Calculated properties

| formula | symmetry | system | method | remark | result | experiment |
|---|---|---|---|---|---|---|
| (010) Ge2STe surface | Cm | 4.0 Å film | GGA-PBEsol | - | calculated band gap 0.83 eV | - |
| BiS6Sb3 | Cm | - | r2SCAN+D3(BJ) | - | volume 25.6 Å³ per atom | - |
| (10-10) epsilon-NTa surface | P-62m | 6.0 Å film | optB88-vdW | - | work function 3.51 eV | NTa (phase not stated): work function = 4.3 eV (film, approximate, gate metal) |
| (110) Al2GaP4Sc surface | P4/mmm | 10.3 Å film | WC | doubtful: it includes the strain energy of another functional's geometry | surface energy 0.64 J/m² | - |
| CsCuO | Cmcm | - | GGA-PBEsol | - | lattice constant a 5.908 Å; lattice constant b 10.39 Å; lattice constant c 4.968 Å; density 4.629 g/cm³; mean distance to the nearest neighbour 2.225 Å; shortest distance between two atoms 1.829 Å | a = 5.899, b = 10.238, c = 5.086 Å (diffraction, on the paper's own axes) |
| AlN3Sc2 | I4/mmm | - | PW91 | - | calculated band gap 0.33 eV | - |
| S2SiSnTe2 | Pm | nanosheet, 1 layer | DFT-LDA | - | cleavage energy 0.21 J/m² | - |
| C2SiW | P3m1 | nitrogen dopant on a carbon site (NC) (next to 4 Si), 1 in 16 | LAK | - | density of states within about 0.4 eV of the Fermi level 0.325 states/eV per atom | - |
| GePd2Si | Pmn21 | under -3% of biaxial strain in the (010) plane (on the ordered crystal's own axes) | GGA-PBE | - | density of states within about 0.4 eV of the Fermi level 0.255 states/eV per atom | - |
| (110) tetragonal AgGaS2 surface | - | 8.2 Å film | GGA-PBE | - | electron affinity 4.38 eV | - |
| HfN3Ti2 | P-3m1 | carbon dopant on a nitrogen site (CN) (next to 6 Ti), 1 in 12 | DFT-LDA | - | density of states within about 0.4 eV of the Fermi level 0.342 states/eV per atom | - |
| CHfN4Zr4 | R3m | phosphorus dopant on a nitrogen site (PN) (site 4 of 4), 8.33% P | WC | - | density of states within about 0.4 eV of the Fermi level 0.296 states/eV per atom | - |